crystal	space group	expt.	functional	mean atomic volume [Å3/atom]
Yb2InGe2	P4/mbm	volume = 22.30 Å³/atom (120 K, diffraction)	r2SCAN+rVV10	22.2
monoclinic Sc$_5$As$_2$	C2/c	-	r2SCAN	21.4